ilmenite-type MnGeO$_{3}$ (R-3) (under 5 GPa pressure) was studied in r2SCAN, where its harmonic mean of the directional hole effective masses equals 2.565 m0 and its highest spin moment of any atom equals 4.495 μ_B. When MnGeO3 (R-3) at ambient pressure is measured, the ordered moment is 4.6 μB (for Mn, 4.2 K, time-of-flight neutron powder diffraction).